Computed values

Within HSE06+D3, Reuss's bound, as under hydrostatic pressure, portlandite calcium hydroxide is found to have an incompressibility of 38 GPa. When it is measured, the bulk modulus is 37.8 GPa (powder, static compression).